Simulation summary

formula; symmetry; method; remark; result; expt.
cubic Sr2CaWO6; -; r²SCANh; -; "calculated direct gap E_g^dir 4.18 eV; ρ 5.87 g cm⁻³; decomposition energy ΔE_d (compound minus competing phases) 67 meV per atom"; Sr2CaWO6 (P21/c): optical gap 3.6 eV (at room temperature, from the onset of optical absorption)
CsAgTe; P63/mmc, hexagonal; DFT (PBE); -; calculated direct gap E_g^dir 0.51 eV; -
Th2SbON; I-4m2, tetragonal; hybrid DFT (HSE06); -; calculated direct gap E_g^dir 1.01 eV; -
TlSc2AsS2; P-3m1; hybrid DFT (HSE06); -; calculated direct gap E_g^dir 2.00 eV; -
Mg2PtO4; Pbam, orthorhombic; DFT (r2SCAN); -; calculated direct gap E_g^dir 2.47 eV; -
SmAgTe2; P-3m1, trigonal; HSEsol; 4f levels left out; calculated direct gap E_g^dir 1.39 eV; -
MgH2P2O5; C2, monoclinic; DFT (PBE); -; calculated direct gap E_g^dir 6.22 eV; -
Y2O2Te; I4/mmm, tetragonal; hybrid DFT (HSE06); -; calculated direct gap E_g^dir 3.07 eV; -
Cs2LaInCl6; Fm-3m; hybrid DFT (HSE06); -; calculated direct gap E_g^dir 4.02 eV; -
CeY2O5; Cm, monoclinic; hybrid DFT (HSE06); -; calculated direct gap E_g^dir 3.38 eV; -
Ag2SrO2; I41/amd, tetragonal; hybrid DFT (HSE06); -; calculated direct gap E_g^dir 2.66 eV; -
Cs2NaLuCl6 double perovskite; -; PBE0; -; "calculated direct gap E_g^dir 7.46 eV; ρ 3.60 g cm⁻³; decomposition energy ΔE_d (compound minus competing phases) -23 meV per atom"; -